Calculated properties

Task: estimate the r2SCAN+U result for cubic CuGd3O6 (space group Ia-3).
Answer: incompressibility 126 GPa

Task: estimate the r²SCAN result for rock-salt yttrium(II) oxide.
Answer: incompressibility 155 GPa

Q: What does r2SCAN+rVV10 give for tetragonal Ag2GeMgS4 (space group I-4)?
A: The incompressibility is 64 GPa.

Task: estimate the r2SCAN+rVV10 result for orthorhombic NaO6Se2Y (space group Pna21).
Answer: incompressibility 40 GPa

Q: What does r²SCAN give for tetragonal Al2Co3Fe (space group P4/mmm)?
A: The incompressibility is 189 GPa.

Task: estimate the r²SCAN result for Tl3NbS4 (space group I-43m).
Answer: incompressibility 25 GPa

Task: estimate the r²SCAN result for cubic Co2Mo3N (space group P4132).
Answer: incompressibility 279 GPa

Q: What does r²SCAN give for Hf2C (space group P-3m1)?
A: The incompressibility is 147 GPa.

Q: What does r2SCAN+rVV10 give for alpha-tin(II) sulfide?
A: The incompressibility is 33 GPa.
In experiments on it, the bulk modulus is 36.6 GPa (synchrotron powder XRD under pressure).

Task: estimate the r²SCAN result for Lu3SbO7 (space group Cmcm).
Answer: incompressibility 175 GPa

Task: estimate the PBEsol result for cubic La3OTi (space group Pm-3m).
Answer: incompressibility 66 GPa

Task: estimate the r²SCAN result for L12 Au3Cu.
Answer: incompressibility 155 GPa